Crystal & Symmetry & Case & Method & Remark & Result & experimental value \\
\hline
WSi2 & #191 & - & PBE & doubtful & ⟨vF⟩ 7.433 10⁵ m/s & - \\
SiGeC14 & #44 & +3% biaxial strain in the (001) plane & PBE & - & cell volume per atom 7 Å^3/atom & - \\
Pt2Ni2GeSi3 & P4mm & +2% biaxial strain in the (001) plane & r2SCAN & - & density of electronic states g(E) within roughly 0.2 eV on either side of the Fermi level 0.263 states/eV per atom & - \\
orthorhombic CrLuO3 & - & +2% biaxial strain in the (001) plane & PBEsol & not the ground state & maximum local spin moment 2.328 μ_B; ⟨σ∥⟩ (tension positive) 6.809 GPa & CrLuO3 (Pnma): ordered moment 2.76 μB (for Cr, at 1.5 K, by neutron diffraction, on a powder) \\
Co9NbTaTi & #99 & +1% biaxial strain in the (001) plane & PBE & - & perpendicular strain ε⊥ along the (001) normal -0.961 % & - \\
As3Sb & Pm & at 0.5 GPa & LDA & - & cell volume per atom 23 Å^3/atom & - \\
Ge7Se6Te & #12 & at 4.5 GPa & LAK & - & cell volume per atom 23 Å^3/atom & - \\
AlInSb2 & #115 & -0.5% uniaxial strain along [100] & mBJ & doubtful & conduction-band effective mass 0.08 m_e & - \\